Simulation summary

crystal, symmetry, functional, remark, cell volume per atom [Å³ per atom], observed
orthorhombic MgGeSbAs, I2_12_12_1, r²SCAN, -, 27.9, -
BaCa2La3Ge3Sn3, C2, r²SCAN, -, 30.0, -
Zr2TiGeO8, Cmmm, rigid-ion Morse (force field), -, 11.3, -
hexagonal Hf6MnAs2, P-62m, MACE-MPA-0 (machine-learned potential), -, 18.9, -
trigonal MgCuAs, P3m1, r²SCAN, -, 18.4, MgCuAs (P4/nmm): volume 16.31 Å³/atom (diffraction)
Ta6V2Pd, Immm, PET-OMat-S (machine-learned potential), -, 16.9, -
hexagonal SrPt3Si2, P6_3/mmc, SevenNet-0 (machine-learned potential), -, 18.9, -
monoclinic BaCaFeN2, C2/m, PET-OMat-S (machine-learned potential), not the ground state, 19.7, -
trigonal BaCuTeO6, P312, SevenNet-0 (machine-learned potential), -, 15.3, -
tetragonal ordered Mg2.5Zn0.5Ag2, P4/mmm, r²SCAN, -, 17.9, -
orthorhombic Ta3NbSi3, Cmcm, PBEsol, -, 15.7, -
tetragonal NbRuNiAl, I-4m2, r²SCAN, -, 14.0, -
orthorhombic ZnCdHg8S4Se6, C222, SevenNet-l3i5+D3(BJ) (machine-learned potential), -, 27.2, -
orthorhombic Cs2Au4AsP, Amm2, N12, -, 32.8, -
Ga4SnSb2S, Fmm2, PBE0, -, 27.1, -
Ni6Fe4CoPt, P1, PBEsol, -, 11.1, -
1T-TaTe2, P-3m1, r2SCAN+D3(BJ), -, 27.2, TaTe2 (C2/m): volume 26.32 Å³/atom (diffraction)
tetragonal Hf2MoSi2, P4/mbm, PBEsol, -, 16.3, -
monoclinic CuRu2PtZn, C2/c, PET-OMAD-S (machine-learned potential), -, 13.3, -
orthorhombic BaPb3Mg2F12, Amm2, PBEsol, -, 13.8, -
hexagonal MoPt3Pd3, P6_3/m, r2SCAN+rVV10, -, 14.9, -
monoclinic FeCu4SeS3, Cm, PBEsol, -, 16.8, -
monoclinic Cd2ZnTe3, Cc, Stillinger-Weber (force field), -, 32.0, -
orthorhombic SrMg6La5, Immm, PET-MAD-S 1.6 (machine-learned potential), -, 32.2, -
tetragonal TaMo2C2, P4/mbm, PET-MAD-S 1.6 (machine-learned potential), -, 11.3, -
orthorhombic Sr2SnO4, Cmce, PBEsol, -, 14.8, -
monoclinic Ta2W3CrN6, C2/m, PBEsol, -, 9.9, -
monoclinic Ca2Pd2TeSeO12, C2, HISS, -, 12.2, -
tetragonal NbMn4P2, P4_2/mnm, PET-OMat-S (machine-learned potential), -, 12.0, -
monoclinic Sr4Cu4Si3Ge5, Cm, r²SCAN, -, 20.1, -
orthorhombic PtGeSe, Pca2_1, r²SCAN, -, 18.6, volume 18.24 Å³/atom (diffraction)
Y2Sc4Sn3O2, I4/mmm, r2SCAN+D3(BJ), -, 20.8, -